Formula; Space group; System; Functional; Remark; Result; expt.
MgCa23Ge4O32; Cmmm; -; hybrid DFT (HSE06); -; "ρ 3.54 g/cm3; energy relative to competing phases 83 meV atom⁻¹"; -
AlMgLiSe3; Cm; -; DFT (r2SCAN); -; cell volume per atom 24 Å^3/atom; -
(110) CdHgMg2Se4 surface; I-42m; -; DFT (r2SCAN); -; γ_surf 0.4 J/m2; -
SnSr4O6; Cmce; -; DFT (r2SCAN); -; formation energy -2.7 eV atom⁻¹; -
Pd2As; Cmc21; -; DFT (r2SCAN); -; incompressibility 126 GPa; -
InSb4Te7; P-3m1; -; r2SCAN+rVV10; -; "shear modulus G 17 GPa; E 43 GPa"; -
Ba3Mo2O9; R-3c; (01-12) surface; DFT (r2SCAN); -; γ_surf 0.4 J/m2; -
MgCu2O4; I41/a; V_O^×, O-rich; DFT (r2SCAN); -; E_form 1.8 eV; -
TiTa2W8; C2/m; -; DFT (r2SCAN); -; magnetic moment per atom 0.0 Bohr magnetons per atom; -
AgBa; Pnma; -; DFT (r2SCAN); -; calculated E_g 0.0 eV; -
BeCu2GeTe4; I-4; -; hybrid DFT (HSE06); -; calculated E_g 0.7 eV; -
PdRb2P2; Cmcm; -; r2SCAN+rVV10; -; "ρ 4.00 g/cm3; energy relative to competing phases -93 meV atom⁻¹; cohesive energy of the solid 3.26 eV atom⁻¹"; -
barium tetragermanate; P321; -; r2SCAN, at 300 K with vibrations; -; V(300 K) from r2SCAN with phonon contributions 13.43 Å^3/atom; BaGe4O9 (P3): volume 13.17 Å³/atom (diffraction)
Fe5Co6Ge; Immm; -; DFT (r2SCAN); -; calculated E_g 0.0 eV; -
YLuO3; Pnma; -; DFT (r2SCAN); -; incompressibility 160 GPa; -
(010) Hg3TeS2 surface; Cc; -; DFT (r2SCAN); -; γ_surf 0.2 J/m2; -
AgPrAsP; P21/m; -; r2SCAN+rVV10; -; formation energy -0.9 eV atom⁻¹; -
AlPdLu; P-62m; -; DFT (r2SCAN); -; formation energy -0.9 eV atom⁻¹; -
(001) GaHoO3 surface; Pnma; -; DFT (r2SCAN); -; γ_surf 1.6 J/m2; -
ditungsten trinitride; P63/mmc; -; DFT (r2SCAN); -; formation energy -0.2 eV atom⁻¹; -
Zn7CaO8; P3m1; -; hybrid DFT (HSE06); -; calculated E_g 2.8 eV; -
RhNb2Zr2; I4/mmm; -; DFT (r2SCAN); -; "ρ 8.38 g/cm3; energy relative to competing phases -10 meV atom⁻¹; cohesive energy of the solid 6.28 eV atom⁻¹; total density of states (TDOS) at E_F 0.97 per eV per atom"; -
(20-1) CuTi2Si2 surface; C2/m; -; DFT (r2SCAN); -; work function φ 4.5 eV; -
AlLaSr; P63/mmc; -; DFT (r2SCAN); -; incompressibility 34 GPa; -
(101) NbHfB3 surface; Cmcm; -; DFT (r2SCAN); -; γ_surf 3.1 J/m2; -
Cd3Y; Cmcm; -; r2SCAN+rVV10; -; magnetic moment per atom 0.0 Bohr magnetons per atom; -
Bi2CoHf6; P-62m; -; DFT (r2SCAN); -; "shear modulus G 67 GPa; E 169 GPa"; -
(310) cubic ruthenium tetraoxide surface; -; -; DFT (r2SCAN); -; γ_surf 0.1 J/m2; -
alpha-trigermanium tetranitride; -; Fe_Ge; the study of a defect (r2SCAN, along one configuration coordinate); -; "defect emission linewidth (FWHM) at room temperature 0.54 eV; Huang-Rhys factor of the defect 6.3"; -
MgBe15Te8S8; C2; -; r2SCANh; -; calculated E_g 3.1 eV; -
SrSi; Immm; -; r2SCAN+rVV10; the magnetic order is undecided; "largest local moment 0.09 μ_B; magnetization 0.02 T; magnitude of the spin polarization at the Fermi level 9 %"; -
Pt8Y; I4/mmm; -; DFT (r2SCAN); -; "Wulff shape elongation 1.01; Wulff shape flatness 1; area fraction of the dominant facet family in the Wulff shape 46.7 %; weighted surface energy γ̄ (Wulff shape) 1.66 J/m2; ΔE_f (5 nm particle) -0.231 eV atom⁻¹; Wadell sphericity of the Wulff polyhedron 0.94"; -